Calculated properties

1. VSSe (P3m1): HSE06 (remark: doubtful) largest spin moment on one atom 1.280 μB
2. CaMn2B2O7 (R32): r²SCAN largest spin moment on one atom 3.830 μB
3. Bi2FeO6Y (R3), on the lattice of LaBi2FeO6: PBE0 largest spin moment on one atom 4.203 μB
4. B4Co2FeNi (Pm), at 8 GPa: LDA largest spin moment on one atom 0.000 μB
5. CrFe3O6 (R3), +1% biaxial strain in the (0001) plane: PBE largest spin moment on one atom 3.484 μB, energy relative to the unstrained cell 2.036 meV/atom, mean in-plane stress, positive in tension 3.267 GPa
6. CsInMn2F10 (Pmma): PBE+U largest spin moment on one atom 3.970 μB
7. Cd4CuEu (P-62m): PBE+U largest spin moment on one atom 6.760 μB
8. Sr2MnFeO6 (P4/mmm), +2.25% shear strain between [110] and [001]: HSEsol largest spin moment on one atom 3.552 μB
9. AgGdI6Na2 (R3): PBE+U largest spin moment on one atom 6.870 μB
10. Li2MnO3 (C2/m): r²SCAN (remark: not the ground state) largest spin moment on one atom 2.677 μB [experiment: Li2MnO3 (monoclinic layered honeycomb, C2/m): ordered moment 2.29 μB (single crystal, for Mn, 10 K, single-crystal neutron diffraction)]
11. LaCo2In7 (I4/mmm): PBE largest spin moment on one atom 0.460 μB
12. Mn2ZrTiO6 (R3), +3.6% biaxial strain in the (0001) plane: mBJ (remark: not the ground state) largest spin moment on one atom 4.605 μB